Computed values

[Boltzmann equation in r2SCAN] Ga2ZnSiN4 (space group Pmn21), temperature: 300: BTE-calculated mean phonon thermal conductivity κ_ph at 300 K using the r²SCAN functional = 71.15 W/m·K, smallest principal value of the lattice thermal conductivity tensor at 300 K calculated with the r²SCAN functional = 67.0 W/m·K, ratio of largest to smallest principal lattice thermal conductivity at 300 K from the phonon Boltzmann equation at the r²SCAN level = 1.11, mean relative spectral width of the phonon modes at 300 K from Boltzmann transport theory at the r²SCAN level = 0.52 %, fraction of the phonon thermal conductivity carried by interband tunneling at 300 K (r2SCAN BTE) = 0.23 %
[r2SCAN+DMFT at 600 K with a fixed double counting] CsFe4Te4 (space group C2/m): change in resistivity ρ on lowering the assumed scattering rate from Γ to Γ/10 = 1 %, DMFT power factor in the paramagnetic state at 600 K = 0.3 μW/(cm K²), electronic contribution to the thermal conductivity of the paramagnetic phase at 600 K (DMFT) = 2.0 W/m·K
[r²SCAN] rhenium disilicide (space group P6222), NSP calculation: volume = 13.1 Å³ per atom [measured: ReSi2 (I4/mmm): volume 12.58 Å³/atom (diffraction)]
[r²SCAN] HfAl2MgN4 (space group Pc): E_f = -1.55 eV per atom